aluminum phosphate (I-4)
functional: GW (G0W0 from PBE)
computed smallest direct gap: 8.954 eV

15R-SiC (R3m)
functional: DFT (PBEsol)
lattice constant a: 3.080 Å
lattice constant c: 37.79 Å
density: 3.216 g/cm³
mean distance to the nearest neighbour: 1.886 Å
shortest distance from Si to another atom: 1.885 Å
experiment: a = 3.08, c = 37.7 Å (15-layer polytype), density 3.21 g/cm³ (15R)

α-cristobalite silica (P41212), -1% uniaxial strain along [001]
functional: Tersoff (force field)
energy relative to the unstrained cell: 0.224 meV/atom
uniaxial stress, positive in tension: -0.468 GPa

Hf5C2N3 (I4/mmm), -2.4% uniaxial strain along [001]
functional: DFT (PBEsol)
density of states within about 0.2 eV of the Fermi level: 0.229 states/eV per atom
energy relative to the unstrained cell: 13.54 meV/atom
uniaxial stress, positive in tension: -15.90 GPa

AlB2-type yttrium diboride
functional: DFT (PBEsol)
computed band gap: 0.00 eV
experiment: band gap 0 eV (metallic, no gap)

Mg2AuGe (F-43m)
functional: PET-OMat-S (machine-learned potential)
volume: 18.9 Å³/atom

Ni3N4 (Fd-3m), on the lattice of Ni3O4
functional: DFT (r2SCAN)
density of states within about 0.4 eV of the Fermi level: 0.575 states/eV per atom

Cd2SSe (R-3m)
functional: DFT (r2SCAN)
computed smallest direct gap: 0.342 eV

Mn2Pb5BiO10 (I4/mmm)
functional: PBE+U
net moment: 0.39 μB/atom

SbFeO3 (R3m), +1.5% uniaxial strain along [0001], other dimensions held
functional: DFT (r2SCAN)
hole mass (harmonic mean over directions): 1.409 m_e
largest spin moment on one atom: 3.980 μB
energy relative to the unstrained cell: 0.949 meV/atom
uniaxial stress, positive in tension: 1.882 GPa

CdZn3O4 (Cm)
functional: DFT (PBEsol)
shortest distance from Cd to its first shell of neighbours: 2.150 Å
longest distance from Cd to its first shell of neighbours: 2.193 Å

Nb2Mo (P-3m1)
functional: PET-OMAD-S (machine-learned potential)
volume: 16.7 Å³/atom

Ga2TeS (R-3m), +1% biaxial strain in the (10-10) plane
functional: DFT (PBEsol)
computed band gap: 0.00 eV

KNaMnF4 (Amm2)
functional: PBEsol+U
net moment: 0.00 μB/atom

Hf2S3Se (P3m1)
functional: PBE+D3(BJ)
computed band gap: 0.49 eV

Ge3SSe2 (P-3m1)
functional: DFT (PBE)
volume: 21.7 Å³/atom

K3OCl (Pm-3m)
functional: PBEsol+D3(BJ)
lowest optical phonon at the zone centre (negative if imaginary): 18.67 cm⁻¹
birefringence (extraordinary less ordinary index): 0.000

Co10B4CTe (I422)
functional: DFT (PBE)
energy of formation: -0.05 eV/atom

YAlN2 (P-6m2)
functional: GW (G0W0 from PBE)
computed band gap: 1.34 eV

Ag2La2Si3O10 (I4/mmm)
functional: DFT (r2SCAN)
density: 6.516 g/cm³
mean distance to the nearest neighbour: 1.910 Å
lattice constant a: 3.514 Å
lattice constant c: 30.46 Å
mean distance from the Ag site to its 5 nearest neighbours: 2.532 Å

AgCu3O2 (R-3m), at 4 GPa
functional: DFT (PBEsol)
remark: doubtful
lattice constant c: 9.086 Å

FeCo2 (P-6m2)
functional: DFT (PBEsol)
remark: doubtful: the run may have ended in a false, metastable or unconverged electronic or spin state
lattice constant a: 2.442 Å
lattice constant c: 12.02 Å
density: 9.296 g/cm³
mean distance to the nearest neighbour: 2.438 Å
shortest distance from Co to its first shell of neighbours: 2.435 Å
longest distance from Co to its first shell of neighbours: 2.468 Å

LiBeSb (P63/mmc)
functional: PBEsol+D3
hole mass (harmonic mean over directions): 0.311 m_e

InGa2Al2N5 (Cm)
functional: DFT (r2SCAN)
mean distance from the N site to its 4 nearest neighbours: 1.972 Å

Sc3InAl2N6 (C2), -3% uniaxial strain along [001], other dimensions held
functional: rev-vdW-DF2
mean electron mass: 0.46 m_e

Ni2PtPd (P4/mmm)
functional: DFT (PBE)
Drude plasma energy (along c): 5.858 eV
resistivity times mean free path, ρλ (mean over directions): 5.674 10⁻¹⁶ Ω m²
resistivity times mean free path, ρλ (in the basal plane): 5.276 10⁻¹⁶ Ω m²
resistivity times mean free path, ρλ (along c): 6.684 10⁻¹⁶ Ω m²

MnFe6Co (P4/mmm), P4/mmm order with 0% unlike pairs
functional: DFT (LDA)
net moment: 1.99 μB/atom

SnSi2C3 (I-4m2), +2.4% biaxial strain in the (001) plane, other dimensions held
functional: SCAN
mean electron mass: 0.30 m_e

NaMnBi (P4/nmm), +1.5% biaxial strain in the (110) plane, other dimensions held
functional: DFT (LDA)
net moment: 0.00 μB/atom

CsCdF2I (Pmmm), +0.5% biaxial strain in the (001) plane
functional: PBE0@PBE
computed smallest direct gap: 3.998 eV

WMo3O12 (Pm), +1.5% biaxial strain in the (001) plane
functional: rev-vdW-DF2
mean electron mass: 1.10 m_e

Na6S2HCl (C2)
functional: PET-OMat-S (machine-learned potential)
remark: without LO-TO splitting
top optical phonon: 844 cm-1